First-principles data

## tetragonal Y$_{2}$MnAsO$_{8}$ (1 0 0) surface [I$\bar{4}$m2], film 10.6 angstroms in thickness
optPBE-vdW results
ionization potential (IP): 5.90 eV

## monoclinic Mg$_{4}$CuGa [C2/c]
HSE06 results
electronic density of states near the Fermi level (within about 0.4 eV): 0.336 states/eV per atom

## PdFeOTe [P4/nmm], (101) surface, 10.5 Å film
HSE06 results
computed band gap: 0.00 eV

## monoclinic Sc$_{3}$GeTe$_{2}$ (0 1 0) surface [C2/c], film 12.0 angstroms in thickness
PET-OMat-S (machine-learned potential) results
E$_{surf}$: 1.19 J/m2

## InGa$_{3}$Se$_{4}$, two-dimensional crystal
r2SCAN results
unit-cell edge length a: 3.831 Å
unit cell dimension b: 6.649 Å
thickness d from the bottommost to the topmost atom: 5.034 Å

## beta-MoGe2 [I4/mmm], Mn substituting for Ge, 1 in 18
PET-OMat-S (machine-learned potential) results
substitution energy E$_{sub}$: 1.00 eV

## tistarite (Ti$_{2}$O$_{3}$)
GFN1-xTB (tight binding) results
electronic density of states near the Fermi level (within about 0.4 eV): 1.627 states/eV per atom

## tetragonal Ti$_{4}$AgAl$_{5}$ [P4/mmm]
r2SCAN+D3(BJ) results
E$_{f}$: -0.39 eV per atom

## hexagonal MoRu$_{2}$ (0001) surface [P6$_{3}$/mmc], film 19.6 angstroms in thickness
LDA results
work function Φ: 4.99 eV

## tetragonal Pd$_{3}$Sn [I4/mmm]
r2SCAN+SOC results
electronic density of states near the Fermi level (within about 0.2 eV): 0.328 states/eV per atom
Fermi-surface average of v$_{F}$: 8.381 10⁵ m/s

## hexagonal MgYZn$_{4}$ [P6/mmm], Al substitutional on Mg, 1/6 substitution
HSE06 results
remark: doubtful: the cell may not be fully relaxed
substitution energy E$_{sub}$: 0.22 eV

## monoclinic Sn$_{2}$Ge$_{3}$STe$_{4}$ [Cm]
PET-MAD-S 1.6 (machine-learned potential) results
V/N: 29.9 Å³/atom

## monoclinic In$_{4}$TeS$_{3}$ [Pm]
HSE06 results
remark: doubtful: it includes the strain energy of another functional's geometry
ΔE$_{mix}$ vs. Pnnm InS and Pnnm InTe: 16.99 meV/atom

## monoclinic Sc$_{6}$Sb$_{3}$AsSe$_{2}$ (0 1 0) surface [C2/m], film 5.9 angstroms in thickness
r2SCAN results
mean nearest-neighbor separation: 2.736 Å
height difference between the highest and lowest nuclei in the film: 4.552 Å
shortest interatomic distance: 2.616 Å

## hexagonal CaNi$_{3}$Cu$_{2}$ [P6/mmm], Co substitutional on Ni, 1/18 substitution
r2SCAN+rVV10 results
remark: doubtful
cell spin magnetic moment: 5.443 Bohr magnetons

## monoclinic MnTa$_{2}$S$_{6}$ [C2/m], two-dimensional crystal, 2 layers thick
LDA results
work function Φ: 5.72 eV

## ZrTiN [C2/m]
PBEsol results
computed band gap: 0.00 eV

## hexagonal La$_{2}$CuZnSi$_{2}$ [P$\bar{6}$m2]
SevenNet-l3i5 (machine-learned potential) results
V/N: 22.2 Å³/atom

## Sc4FeCo3, (100) film, about 9 Å thick ({110} on the underlying cubic axes)
r2SCAN results
remark: doubtful
work function Φ: 3.97 eV

## tetragonal Fe$_{5}$Co$_{4}$ [I4/mmm]
EAM (force field) results
bulk elastic modulus: 186 GPa

## tetragonal Hf$_{2}$Ge [I4/mcm], Au substitutional on Hf, 1/16 substitution
OFR2 results
electronic density of states near the Fermi level (within about 0.4 eV): 0.546 states/eV per atom

## monoclinic BaSi$_{2}$ [C2/m]
r2SCAN results
E$_{f}$: -0.36 eV per atom
observed: BaSi2 (Pnma): formation enthalpy = -140 kJ/mol (powder, Knudsen effusion vapour pressures)

## tetragonal MgZrNi$_{2}$Bi$_{2}$ (1 1 0) surface [I$\bar{4}$2d], film 8.7 angstroms in thickness
r2SCAN results
E$_{surf}$: 1.23 J/m2

## monoclinic Pb$_{3}$Sn$_{2}$SeTe$_{4}$ [Cm], neutral vacancy on the Pb sublattice (site 2 of 3), 30 atoms per supercell, pure elements as reference
PBEsol results
ΔE$_{f}$: 1.54 eV